With PBE, we obtain for ordered In0.5Ga0.25Al0.25As [R3m, #160] (using the In2GaAlP4 cell parameters) a nearest-neighbor distance averaged over all atoms of 2.437 Å and an average distance from the As site to its 4 nearest neighbors of 2.485 Å. Measurements on In0.5Ga0.5N (alloy, wurtzite, P63mc) find a band gap of 1.75 eV (film, 295 K, optical absorption). Calculations on ordered In0.5Ga0.5N [P3m1, #156] with B3LYP yield a theoretical direct gap Eg,dir of 1.833 eV. With PBEsol, we obtain for In3GaN4 [P-43m] (-0.75% biaxial strain in the (001) plane) a strain energy per atom of 0.840 meV/atom and an average in-plane stress (σxx + σyy)/2 (tensile > 0) of -1.190 GPa. With PBE, we obtain for Ti2TaVSi4 [Pmm2, #25] (+1.5% biaxial strain parallel to (001)) a unit-cell parameter a of 2.970 Å, a b-axis length of 8.346 Å, a unit cell dimension c of 4.846 Å, a density of 6.084 g/cc, a nearest-neighbor distance averaged over all atoms of 2.642 Å and a minimum first-shell coordination distance d_min of Ti of 2.650 Å. Calculations on CaMg14Nb [P-6m2] with r2SCAN yield a theoretical bandgap of 0.00 eV. Calculations on Sc6Fe2Sn [Immm, #71] with PBE yield a cell volume per atom of 20.5 Å3/atom. When unstrained GaP (F-43m) is measured, the electron mass is 0.254 m_e. With PW91, we obtain for zinc-blende gallium phosphide [F-43m, #216] (+2% biaxial strain parallel to (110)) an electron effective mass m* of 0.08 m_0. Calculations on manganese(II) iodide [C2/m, #12] (under uniaxial strain of +2.4% in the [010] direction) with LDA (remark: doubtful) yield an orientationally averaged effective hole mass (harmonic average) of 0.674 m_0. With rigid-ion Morse (force field), we obtain for Sr2TiSnO6 [Fm-3m, #225] a polycrystalline shear modulus in the Voigt-Reuss-Hill approximation of 93.04 GPa, a Hill-averaged Young's modulus of 234.3 GPa, an elastic stiffness coefficient c11 of 265.0 GPa, an elastic stiffness coefficient c12 of 110.4 GPa, an elastic stiffness coefficient c44 of 105.3 GPa and a Poisson's ratio (Voigt–Reuss–Hill average) of 0.259. With PBEsol, we obtain for Ge2WO5 [C2/m, #12] a density of 5.697 g/cc, a nearest-neighbor distance averaged over all atoms of 1.881 Å, a unit-cell parameter a of 13.85 Å, a b-axis length of 5.421 Å, a unit cell dimension c of 6.945 Å and a lattice angle β of the conventional cell of 113.8 degrees. With PBEsol, we obtain for BaAl2HfO6 [P4/mmm, #123] (pressurized to 5 GPa) a cell volume per atom of 10.1 Å3/atom. Calculations on barium hydride iodide [P4/nmm, #129] (sheared by +2.25% between the [100] and [001] axes) with LDA (VWN) yield an electron effective mass m* of 0.45 m_0. Calculations on Ta2NbCo9 [P-3m1, #164] with SevenNet-l3i5 (machine-learned potential) yield a formation enthalpy of -0.23 eV/atom. With PBEsol, we obtain for SnGe4Si [C2, #5] a minimum first-shell coordination distance d_min of Sn of 2.611 Å and a longest Sn bond length in the first coordination shell of 2.706 Å. With optB88-vdW, we obtain for germanium monoxide [P4/nmm, #129] an electron effective mass m* of 0.48 m_0. With PBE, we obtain for Mn3NiCu2Al6 [P2/m] a formation enthalpy of -0.33 eV/atom. Measurements on SrTiO3 (Pm-3m) at ambient pressure find a volume of 11.91 Å³/atom (diffraction). With rev-vdW-DF2, we obtain for cubic strontium titanate (pressurized to 10 GPa) a cell volume per atom of 11.5 Å3/atom. With PBE, we obtain for TiVCo2Si2 [P2_1/m, #11] ((001) plane strained biaxially by +2%, remaining dimensions unchanged) a theoretical bandgap of 0.00 eV. Calculations on Cs3Sr [Pm-3m, #221] with PBEsol+SOC yield a density of states N(E) averaged over approximately EF ± 0.2 eV of 1.290 states/eV per atom and a ⟨vF⟩ of 3.182 10⁵ m/s. Calculations on calcium iron hydride [Fm-3m, #225] with HSE06 yield a theoretical bandgap of 3.93 eV. Calculations on cubic CaZrO3 [Pm-3m] with TASK (remark: doubtful) yield an orientationally averaged effective hole mass (harmonic average) of 1.451 m_0. With rigid-ion Morse (force field), we obtain for ordered Sn0.5Si0.5O2 [P2, #3] (under uniaxial strain of -1% in the [010] direction) a cell volume per atom of 14.7 Å3/atom. Calculations on La2YLuO6 [Pm] with PBEsol yield an orientationally averaged effective hole mass (harmonic average) of 1.808 m_0. With PBEsol, we obtain for Hg-1223 (HgBa2Ca2Cu3O8) (+2.4% [100] uniaxial strain, lateral dimensions fixed) (remark: doubtful) a density of states N(E) averaged over approximately EF ± 0.4 eV of 0.154 states/eV per atom. Calculations on ordered Cd0.5Zn0.5Te [P-4m2, #115] with PET-OMAD-S (machine-learned potential) yield a lowest zone-centre optic mode frequency (negative when imaginary) of 44.25 cm-1. With PBE, we obtain for CdHgPCl [Pmm2, #25] ((010) plane strained biaxially by +2.4%, remaining dimensions unchanged) (remark: doubtful) an orientationally averaged effective hole mass (harmonic average) of 0.513 m_0. When unstrained GaS (β, P63/mmc) is measured, the highest zone-centre phonon is 360.7 cm⁻¹ (298 K, A1g mode, Raman). Calculations on gallium(II) sulfide [P6_3mc, #186] (sheared by +3.38% between the [1-100] and [11-20] axes) with PBE+D3(BJ) (remark: without LO-TO splitting) yield an ω_max(Γ) of 358 cm-1. Calculations on Hf3SnO8 [Amm2, #38] (+3.6% biaxial strain parallel to (001)) with LDA yield a strain energy per atom of 47.93 meV/atom and an average in-plane stress (σxx + σyy)/2 (tensile > 0) of 19.22 GPa. Calculations on GaAsP2Se6 [P21] (-1% biaxial strain in the (100) plane) with PBEsol yield a unit-cell parameter a of 6.624 Å, a b-axis length of 7.350 Å, a unit cell dimension c of 9.598 Å, a density of 4.838 g/cc, a nearest-neighbor distance averaged over all atoms of 2.298 Å and a minimum first-shell coordination distance d_min of Se of 2.152 Å. Calculations on ordered Ba0.5Sr0.5HfO3 [Amm2, #38] (-1% biaxial strain parallel to (001)) with SevenNet-0 (machine-learned potential) yield a cell volume per atom of 14.3 Å3/atom. With PBE, we obtain for ordered Cd0.75Mg0.25S0.75Se0.25 [P3m1, #156] a formation enthalpy of -0.81 eV/atom. With PBEsol, we obtain for Pt2GeSi [Pmc21] (+2.4% uniaxial strain along [001]) a unit-cell parameter a of 3.625 Å, a b-axis length of 5.966 Å, a unit cell dimension c of 5.795 Å, a density of 13.01 g/cc, a nearest-neighbor distance averaged over all atoms of 2.441 Å and a minimum first-shell coordination distance d_min of Ge of 2.497 Å.